Computed values

barium copper sulfide fluoride [P4/nmm] by SCAN → a 4.081 Å, c-axis length 9.056 Å [observed: a = 4.123, c = 9.033 Å]
CdSmCsSe3 [Cmcm] by r2SCAN0 → a 4.331 Å, cell length b 16.084 Å, c-axis length 11.307 Å [observed: a = 4.3, b = 15.779, c = 11.201 Å (153 K, diffraction, on the paper's own axes)]
orthorhombic caesium lead bromide [Pnma] by revPBE+D3 → a 8.368 Å, cell length b 11.860 Å, c-axis length 8.218 Å [observed: a = 5.874 Å (perovskite, on the paper's own axes)]
CsTi3Bi5 [P6/mmm] by AM05 → a 5.731 Å, c-axis length 9.825 Å
CaSiN2 [Pbca] by vdW-DF3-opt2 → a 5.107 Å, cell length b 10.168 Å, c-axis length 14.846 Å [observed: a = 5.123, b = 10.207, c = 14.823 Å (150 K, diffraction, on the paper's own axes)]
L21 AlTaNi2 by LAK → a 6.000 Å [observed: a = 5.96 Å]
Pb3B3O10N [Pnma] by PBEsol → a 10.398 Å, cell length b 8.067 Å, c-axis length 11.016 Å [observed: a = 10.348, b = 7.891, c = 11.212 Å (293 K, diffraction, on the paper's own axes)]
cubic elpasolite MnKCs2F6 by optB86b-vdW → a 9.028 Å [observed: a = 9.067 Å (single crystal, single-crystal X-ray diffraction)]
thorium oxide telluride [P4/nmm] by AM05 → a 4.100 Å, c-axis length 7.513 Å [observed: a = 4.118, c = 7.549 Å (PbFCl type)]
beta-pyrochlore Os2RbO6 by PBE → a 10.207 Å [observed: a = 10.114 Å (β-pyrochlore)]
beryllium [P6_3/mmc] by PBE0 → a 2.264 Å, c-axis length 3.548 Å [observed: a = 2.286, c = 3.583 Å (hcp, 291 K)]
WCl4 [C2/m] by PBE+D3 → a 11.822 Å, cell length b 6.452 Å, c-axis length 8.176 Å, ∠(a, c) 131.34 ° [observed: a = 11.782, b = 6.475, c = 8.062 Å (single crystal, single-crystal X-ray diffraction, on the paper's own axes)]